At the r²SCAN+rVV10 level, PtGa2SiS6 (P-1) shows an atomic volume of 21.1 Å3/atom.
According to r2SCAN, Cs4CdSbAs (R3m) has an atomic volume of 52.3 Å3/atom.
According to r2SCAN, B (R-3m) has an atomic volume of 7.3 Å3/atom. Measurements on B (P42/nnm) find a volume of 8.12 Å³/atom (297 K, diffraction).
At the r2SCAN level, KCaGd4YO5Cl6 (P3) shows an atomic volume of 23.7 Å3/atom.
At the r2SCAN level, Zn3ZrO5 (Pc) shows an atomic volume of 11.6 Å3/atom.
According to r²SCAN+U, RuV2O5 (R-3m) has an atomic volume of 11.6 Å3/atom.
According to r2SCAN, Ni3Cu (P63/mmc) has an atomic volume of 10.7 Å3/atom.
According to r²SCAN+rVV10, Si3O5NH (Fmm2) has an atomic volume of 16.1 Å3/atom.
At the r2SCAN level, Au8Bi (P4/nmm) shows an atomic volume of 19.0 Å3/atom.
According to HSE06, NiBO2 (I-42d) has an atomic volume of 7.9 Å3/atom.
At the r²SCAN+rVV10 level, ScMoSbO6 (P21) shows an atomic volume of 11.5 Å3/atom.
According to r²SCAN+rVV10, Co3MnSe4 (P-4m2) has an atomic volume of 21.7 Å3/atom.
At the r²SCAN+U level, LaMnHfO5 (Pc) shows an atomic volume of 13.0 Å3/atom.
According to r2SCAN, VH (Cccm) has an atomic volume of 8.3 Å3/atom.
According to r2SCAN, FeCoSi (C2/m) has an atomic volume of 10.7 Å3/atom.
According to r2SCAN, Zn2MoSiN4 (Pc) has an atomic volume of 10.4 Å3/atom.